First-principles data

At the HSE06 hybrid DFT level, ordered MgSe0.5S0.5 (P-4m2, No. 115) shows a computed band gap of 3.84 eV.
At the DFT-LDA level, TlRhVLi (F-43m, No. 216) shows a computed band gap of 0.32 eV.
At the HSE06 hybrid DFT level, Na2HCl (P4/mmm, No. 123) shows a computed band gap of 4.43 eV.
According to HISS, CaPt2Au4 (I4/mmm) (+1.2% uniaxial strain along [110]) has a computed band gap of 0.00 eV.
At the PBEsol+DMFT level, Ti2O3 (dititanium trioxide) (Ia-3, No. 206) shows a computed band gap of 0.00 eV. Experiment gives Ti2O3 (R-3c) a band gap of 0.1 eV.
At the DFT-LDA level, HfSn3S6Se2 (P3m1) (+1.5% biaxial strain in the (10-10) plane) shows a computed band gap of 0.26 eV.
At the mBEEF level, In6P4AsSb (P3m1, No. 156) (P = 1.5 GPa) shows a computed band gap of 0.00 eV.
According to HSE06 hybrid DFT, Mn2CrI6 (C2/m, No. 12) has a computed band gap of 1.96 eV.
At the HSE06 hybrid DFT level, Al6Si5 (R-3c) (at 15 GPa) shows a computed band gap of 0.76 eV.
At the HSE06+D3(BJ) level, C4Se6 (P2_1/c, No. 14) (P = 4 GPa) shows a computed band gap of 1.58 eV.
According to rev-vdW-DF2, W3SSe5 (Cm, No. 8) has a computed band gap of 0.96 eV.
At the DFT-LDA level, CuPtK5O2 (P4/mmm, No. 123) (in the K5PtAuO2 lattice) (remark: doubtful: the smearing may have much effect on the result) shows a computed band gap of 0.18 eV.
At the WC level, AlNi2Co (P4/mmm, No. 123) (in the CoNi2Ga lattice) shows a computed band gap of 0.00 eV.
According to r²SCAN0, Hg2Cd3MgTe6 (C2, No. 5) has a computed band gap of 2.03 eV.
At the HSE12 level, Nb5Co (Cmmm) shows a computed band gap of 0.00 eV.
According to DFT (PBEsol), GeSc2Te4 (I-4, No. 82) has a computed band gap of 0.32 eV.
At the r²SCAN+D3(BJ) level, Bi2Se2Te (R3m) shows a computed band gap of 0.61 eV. Experimentally, Bi2Se2Te (alloy, R-3m) has a band gap of 0.25 eV (ARPES at 10-80 K).
At the evGW0@PBEsol level, C9H7N5 (P-1, No. 2) (P = 1.5 GPa) shows a computed band gap of 6.16 eV.
At the DFT (PBEsol) level, ZnNi3La2Sb4 (P-4m2, No. 115) shows a computed band gap of 0.00 eV.
At the HSE06 hybrid DFT level, CuLiS (Cmcm, No. 63) shows a computed band gap of 2.14 eV. When CuLiS (phase not stated) is measured, the optical gap is 2.5 eV (forbidden direct transition assumed, sputtered film, optical transmission and reflection).
According to PBEsol+DMFT, NbHf2B6 (P6/mmm, No. 191) has a computed band gap of 0.00 eV.
At the PBEsol+DMFT level, Pd3Co2Fe2 (R3m, No. 160) shows a computed band gap of 0.00 eV.
At the HSE06+D3(BJ) level, TeSeO4 (P-1) shows a computed band gap of 3.82 eV.
According to HISS, LiAg9 (Pmmm, No. 47) has a computed band gap of 0.00 eV.